MS2 run on Cu3Au-type TaIr3 finished: atomic volume = 14.6 Å³ per atom; vs expt.: volume 14.67 Å³/atom (diffraction)
PET-OMat-S (machine-learned potential) run on TiAl [P-6m2], +2% biaxial strain in the (0001) plane finished: atomic volume = 17.1 Å³ per atom
PET-OMat-S (machine-learned potential) run on tetragonal ordered Hf0.25Zr0.75O2 [#115], (001) in-plane biaxial strain of +3% finished: atomic volume = 12.0 Å³ per atom
PET-MAD-S 1.6 (machine-learned potential) run on monoclinic ordered Cd0.5Zn0.5O [#8], (001) in-plane biaxial strain of +1% finished: atomic volume = 13.9 Å³ per atom
LDA run on orthorhombic Sc2ZrAs2Se2 [#47], (001) in-plane biaxial strain of -1% finished: atomic volume = 20.8 Å³ per atom
EAM (force field) run on cubic AlCu [#221], at 4 GPa finished: atomic volume = 11.3 Å³ per atom; vs expt.: AlCu (C2/m) at ambient pressure: volume 14.03 Å³/atom (diffraction)
PET-OMAD-S (machine-learned potential) run on rhombohedral InGaO3 [#148], at 8 GPa finished: atomic volume = 10.8 Å³ per atom; vs expt.: InGaO3 (P63/mmc) at ambient pressure: volume 11.42 Å³/atom (diffraction)
PET-OMAD-S (machine-learned potential) run on AuIn5Se8 [F-43m] finished: atomic volume = 25.9 Å³ per atom
PET-OMat-S (machine-learned potential) run on rhombohedral Sc2Ni2SnTe [#160], at 9 GPa finished: atomic volume = 17.7 Å³ per atom
PBE run on rhombohedral GaAlNAs [#160], uniaxial strain ε = -0.5% along [0001] finished: atomic volume = 16.5 Å³ per atom
PET-OMAD-S (machine-learned potential) run on trigonal ordered Si0.5Ge0.5 [#156] finished: atomic volume = 21.2 Å³ per atom
GFN1-xTB (tight binding) run on hexagonal elemental tin (Sn) [#194] finished: atomic volume = 34.5 Å³ per atom; vs expt.: Sn (I41/amd): volume 27.06 Å³/atom (298 K, diffraction)
EAM (force field) run on rhombohedral metallic silver (Ag) [#166], uniaxial strain ε = -3% along [1-100] finished: atomic volume = 17.0 Å³ per atom; vs expt.: unstrained Ag (Fm-3m): volume 16.87 Å³/atom (diffraction)
PBEsol run on tetragonal Mg3Cu2O4Cl2 [#139], at 12 GPa finished: atomic volume = 11.1 Å³ per atom
r2SCAN run on aluminium (Al) finished: atomic volume = 15.9 Å³ per atom; vs expt.: volume 16.41 Å³/atom (diffraction)
PBE run on orthorhombic SrBiO2I [#63] finished: atomic volume = 24.0 Å³ per atom; vs expt.: volume 22.80 Å³/atom (diffraction)
LDA run on trigonal ordered TiSe1.5Te0.5 [#156], (0001) in-plane biaxial strain of -0.5% finished: atomic volume = 22.0 Å³ per atom
SevenNet-0 (machine-learned potential) run on double perovskite strontium magnesium tungstate [#87], (001) in-plane biaxial strain of -1.2% finished: atomic volume = 12.7 Å³ per atom
Tersoff (force field) run on R8 germanium finished: atomic volume = 20.9 Å³ per atom; vs expt.: Ge (Fd-3m): volume 22.63 Å³/atom (298 K, diffraction)
PBEsol run on tetragonal PbSn4Se5 [#139], uniaxial strain ε = +0.75% along [100] finished: atomic volume = 26.8 Å³ per atom
AM05 run on rhombohedral ordered AlP0.5Sb0.5 [#160] finished: atomic volume = 24.7 Å³ per atom
PBEsol run on monoclinic ordered Cd0.25Zn0.75S [#6] finished: atomic volume = 20.5 Å³ per atom
PBE run on rhombohedral ordered Sc0.75Al0.25N [#166] finished: atomic volume = 10.7 Å³ per atom
PET-OMAD-S (machine-learned potential) run on trigonal WNb2 [#164], (0001) in-plane biaxial strain of -0.5% finished: atomic volume = 16.8 Å³ per atom
SevenNet-0 (machine-learned potential) run on rhombohedral AgTlGe2O6 [#148] finished: atomic volume = 14.8 Å³ per atom
MACE-MPA-0 (machine-learned potential) run on orthorhombic Mg3SSeTe [#44] finished: atomic volume = 28.1 Å³ per atom
PBEsol run on Co4NiGe [P-6m2] finished: atomic volume = 11.0 Å³ per atom
PBE run on monoclinic Na4AuCuP2 [#12], (100) in-plane biaxial strain of +3% finished: atomic volume = 21.7 Å³ per atom
PET-OMat-S (machine-learned potential) run on monoclinic Hf2TiGeSi4 [#6] finished: atomic volume = 16.9 Å³ per atom
SevenNet-l3i5 (machine-learned potential) run on trigonal HfTa3C2N2 [#156], uniaxial strain ε = -0.8% along [0001] finished: atomic volume = 11.7 Å³ per atom
PBEsol run on cubic lanthanum cobaltate [#221], at 3 GPa finished: atomic volume = 10.7 Å³ per atom; vs expt.: LaCoO3 (Pm-3m) at ambient pressure: volume 11.15 Å³/atom (diffraction)
rigid-ion Morse (force field) run on monoclinic SnSi2O6 [#5], (001) in-plane biaxial strain of -1.6% finished: atomic volume = 14.4 Å³ per atom